{"formula": "PbZrCaSrO₆", "sg": "R3", "case": "-0.8% axial strain in the [1-100] direction", "xc": "HSEsol+SOC", "calculated band gap [eV]": 3.90}
{"formula": "MnTa2O6", "sg": "C2/m", "case": "on the lattice of MnV2O6", "xc": "r2SCAN", "largest spin moment on one atom [μB]": 4.223}
{"formula": "ZnHg₂BeTe₄", "sg": "R3m", "xc": "r2SCAN", "lowest optical phonon at the zone centre (negative if imaginary) [cm⁻¹]": 16.67}
{"formula": "Al₂GaN₃", "sg": "P-3m1", "xc": "LDA", "calculated band gap [eV]": 2.93, "measured": "Al2GaN3 (alloy, P63mc): band gap = 4.87 eV (film, optical transmittance and reflectance)"}
{"formula": "ScYO3", "sg": "P21/m", "xc": "PBEsol", "lowest optical phonon at the zone centre (negative if imaginary) [cm⁻¹]": 29.73, "mean electronic relative permittivity": 4.279, "long-wavelength refractive index (mean over directions)": 2.068}
{"formula": "VZnBr4", "sg": "C2/m", "xc": "HSE06+D3(BJ)", "remark": "not the ground state", "energy of formation [eV/atom]": -1.40}
{"formula": "Au₂VNb₂", "sg": "I4/mmm", "xc": "MACE-MPA-0 (machine-learned potential)", "shear modulus (Hill average) [GPa]": 46.36, "Young's modulus (Hill average) [GPa]": 127.1, "elastic constant C11 [GPa]": 212.4, "elastic constant C12 [GPa]": 157.7, "elastic constant C13 [GPa]": 137.3, "elastic constant C33 [GPa]": 196.8}
{"formula": "TiAu2Zn", "sg": "P4/mmm", "case": "on the lattice of ScAu2Zn", "xc": "PBEsol", "calculated band gap [eV]": 0.00}
{"formula": "In₃As₂Sb", "sg": "I-4m2", "xc": "LDA", "energy of formation [eV/atom]": -0.15}
{"formula": "Al₂Fe₃Ti", "sg": "P4/mmm", "xc": "PBEsol", "lattice constant a [Å]": 2.884, "lattice constant c [Å]": 8.544, "density [g/cm³]": 6.296, "mean distance to the nearest neighbour [Å]": 2.481}
{"formula": "CdAuAgSiS₄", "sg": "I-4", "xc": "AK13", "mean electron mass [m_e]": 0.30}
{"formula": "NaK₂AsBr₂Cl₄", "sg": "I4/mmm", "xc": "DD-r²SCANH", "calculated band gap [eV]": 4.87}